Calculated properties

willemite-II N₄Si₃
functional: MACE-MPA-0 (machine-learned potential)
Hill-averaged shear modulus GH: 152.8 GPa
E_VRH: 383.0 GPa
C11: 383.2 GPa
C12: 197.4 GPa
C44: 213.1 GPa
νH: 0.254
lab value: N4Si3 (hexagonal): Young's modulus 310 GPa; N4Si3 (phase not stated): shear modulus 121 GPa (ceramic, 298 K, extrapolated to zero porosity), Poisson's ratio 0.28 (cutting-tool ceramic)

NbSSe (P6̄m2, #187)
functional: PBE+D3(BJ)
calculated density: 5.669 g/cm^3
nearest-neighbor distance averaged over all atoms: 2.531 Å
cell length a: 3.361 Å
lattice constant c: 12.21 Å
average Nb-site bond length (6 nearest neighbors): 2.531 Å

In₂SeTe (P6̄m2, #187)
functional: DFT (LDA)
cell volume per atom: 31.4 Å^3/atom

fluorite-type CoSi₂, +1.6% biaxial strain in the (001) plane
functional: DFT (LDA)
cell volume per atom: 12.5 Å^3/atom
lab value: unstrained CoSi2 (Fm-3m): volume 12.87 Å³/atom (diffraction)

F₃In (R3̄c, #167)
functional: GW (G₀W₀@PBE)
theoretical direct band gap: 7.191 eV
lab value: band gap 8.2 eV

tetragonal perovskite O₃SrZr
functional: MACE-MPA-0 (machine-learned potential)
lowest zone-centre optic mode frequency (negative when imaginary): -92.07 1/cm

AlGa₂N₄Y (Pm, #6)
functional: DFT-PBEsol
electron effective mass: 0.19 m_e

cubic Br₃CsSn (Pm3̄m, #221), +0.8% biaxial strain in the (001) plane
functional: DFT-PBEsol
hole effective mass (harmonic mean over directions): 0.035 m_e
avg. in-plane stress (+ = tension): 0.444 GPa

SrPbF4 (P4/nmm), on the lattice of BaPbF4
functional: HSE06@PBE
theoretical energy band gap: 5.36 eV

Ge₂MnO₇Y (Cmme, #67)
functional: PBE+U
cell volume per atom: 11.7 Å^3/atom

rock-salt GaAs (Fm-3m)
functional: DFT-PBE
calculated density: 6.104 g/cm^3
nearest-neighbor distance averaged over all atoms: 2.700 Å
cell length a: 5.399 Å
smallest separation between any gallium atom and another atom: 2.700 Å
lab value: GaAs (cubic, F-43m): density 5.307 g/cm³ (single crystal)

O₄TiZr (Cm, #8)
functional: DFT (LDA)
electron effective mass: 1.78 m_e

CoNiPd₂ (P3m1, #156), on the lattice of Fe2CoNi
functional: BLYP
D(E) averaged from about 0.2 eV below to about 0.2 eV above EF: 1.005 states/eV per atom
⟨vF⟩: 3.414 10⁵ m/s
spin polarisation near the Fermi level: -62.29 %
max. atomic spin moment ms: 1.677 μ_B

Al₄BiP₃ (Amm2, #38)
functional: DFT-r2SCAN
lowest zone-centre optic mode frequency (negative when imaginary): 49.89 1/cm

Ti3TaCo12 (R-3m)
functional: MACE-MPA-0 (machine-learned potential)
Hill-averaged shear modulus GH: 83.94 GPa
E_VRH: 220.6 GPa
C11: 345.9 GPa
C12: 139.2 GPa
C13: 108.6 GPa
C33: 372.4 GPa

O₉Pb₃Ti₂Zr (P4mm, #99), +2.25% biaxial strain in the (001) plane, other dimensions held
functional: MACE-MPA-0 (machine-learned potential)
ΔE vs. the undeformed cell: 10.68 meV per atom
avg. in-plane stress (+ = tension): 4.858 GPa

Cd₃Ga₂O₈Sn (Cm, #8)
functional: DFT-PBEsol
cell volume per atom: 12.7 Å^3/atom

beta-Co
functional: DFT (LDA)
remark: doubtful
bulk modulus K: 271 GPa
lab value: bulk modulus 182 GPa (300 K)

Pb2ZrHfO6 (P4mm)
functional: DFT-PBE
calculated density: 8.755 g/cm^3
nearest-neighbor distance averaged over all atoms: 2.154 Å
cell length a: 4.161 Å
average distance from the Hf site to its first coordination shell: 1.987 Å

HfO₈Ta₂Ti (Cmmm, #65)
functional: DFT-PBE
E_form: -2.95 eV per atom

F₆Li₂Mn (P4₂/mnm, #136), -1.6% biaxial strain in the (001) plane
functional: DFT-PBEsol
remark: doubtful
hole effective mass (harmonic mean over directions): 6.634 m_e

CoLi₇Mn₄O₁₂ (C2, #5), -1% biaxial strain in the (001) plane
functional: DFT-PBEsol
remark: not the ground state
cell volume per atom: 8.2 Å^3/atom

NbS₄W, two-dimensional crystal, +2.4% biaxial strain in its plane
functional: DFT-PBE
workfunction: 5.95 eV

In2Ga3PSb4 (R3m), -3% biaxial strain in the (10-10) plane
functional: DFT-PBE
cell length a: 4.468 Å
lattice constant c: 52.73 Å
calculated density: 5.377 g/cm^3
nearest-neighbor distance averaged over all atoms: 2.604 Å
shortest P–X distance (X in the first shell): 2.357 Å
longest P bond length in the first coordination shell: 2.678 Å